DFT results

Within PET-OMat-S (machine-learned potential), W₂Pt₃ (I4/mmm, no. 139) is found to have an elastic constant C44 of 106.7 GPa, a polycrystalline Poisson's ratio ν (Hill average) of 0.316, a longitudinal wave speed c_L in a polycrystal of 4.448 km/s, a transverse sound velocity v_t of the polycrystalline aggregate of 2.305 km/s and a Debye temperature from elastic wave velocities of 307.4 K.
Within r2SCAN, strontium carbonate (SrCO₃) (R3m, no. 160) (+2% uniaxial strain parallel to [11̄00]) is found to have a V/N of 12.9 Å³/atom. Experiment gives unstrained SrCO3 (Pnma) a volume of 12.95 Å³/atom (diffraction).
Within HSE06, HfIrCuAl (F-43m) is found to have a bulk modulus of 183 GPa.
GaAg₃ (P6̄m2, no. 187) (fixed AuAg₃ cell) was studied in PBEsol, where its ρλ product along [001] equals 11.58 10⁻¹⁶ Ω m².
Hf₂TiN₂ (R3̄m, no. 166) was studied in WC (remark: doubtful: the average over energy may be far from the value at the Fermi level itself, and can even change the other way), where its density of electronic states g(E) within roughly 0.2 eV on either side of the Fermi level equals 0.506 states/eV per atom.
Within PBEsol, aluminum phosphide (AlP) (P4₂/mnm, no. 136) is found to have a V/N of 21.4 Å³/atom.
Within r2SCAN, ordered In₀.₅Al₀.₅Bi (R3m, no. 160) is found to have a V/N of 35.4 Å³/atom.
Na₂CdSe₂ (P3m1, no. 156) was studied in HSE06, where its computed lowest direct band-gap energy E_dir equals 1.486 eV.
YScSb₂O₈ (I4̄m2, no. 119) was studied in MACE-MPA-0 (machine-learned potential), where its enthalpy of formation equals -2.32 eV/atom.
Within HSE06, MgTiRuIr (F4̄3m, no. 216) ((111) in-plane biaxial strain of -1%) is found to have a computed E_g of 0.00 eV.
ZnTlAs3O6 (R3) was studied in r2SCAN, where its V/N equals 17.6 Å³/atom.
Within PBEsol, In₂GaAsSb₂ (P3m1, no. 156) ((0001) in-plane biaxial strain of -0.75%) is found to have a lowest zone-centre optic mode frequency (negative when imaginary) of 23.80 cm-1.